First-principles data

When ilmenite LiNbO₃ (+0.75% uniaxial strain along [1-100]) is calculated with AM05, the calculated smallest valence-to-conduction band gap at the same k-point is 3.966 eV. Measurements on unstrained LiNbO3 (R3c) find a smallest direct gap of 4.12 eV (optical absorption).
When Cd₃Zn₅Se₄Te₄ [R3m, rhombohedral] is calculated with HSE06 hybrid DFT, the calculated smallest valence-to-conduction band gap at the same k-point is 0.933 eV.
We ran r2SCAN+D3(BJ) on C₆H₈N₈O₈ [C2/m, monoclinic] (at 6 GPa) and found that its calculated smallest valence-to-conduction band gap at the same k-point is 1.195 eV.
When Si₅Ge₄Sn [Imm2, orthorhombic] (at 2 GPa) is calculated with evGW0@r2SCAN, the calculated smallest valence-to-conduction band gap at the same k-point is 0.562 eV.
When Hf₃PtS₂Se₆ [P2/m, monoclinic] (+1% uniaxial strain along [010], other dimensions held) is calculated with r2SCAN+D3(BJ), the calculated smallest valence-to-conduction band gap at the same k-point is 0.689 eV.
We ran revPBE0 on Hg₈Se₃Te₅ [P3m1, trigonal] (remark: doubtful: the run may have ended in a false, metastable or unconverged electronic or spin state) and found that its calculated smallest valence-to-conduction band gap at the same k-point is 0.395 eV.
We ran HSE06 hybrid DFT on CaPb2Se3 [I4/mmm] and found that its calculated smallest valence-to-conduction band gap at the same k-point is 1.474 eV.
When CsAg₂CdF₅ [Immm, orthorhombic] is calculated with DFT-LDA, the calculated smallest valence-to-conduction band gap at the same k-point is 1.100 eV.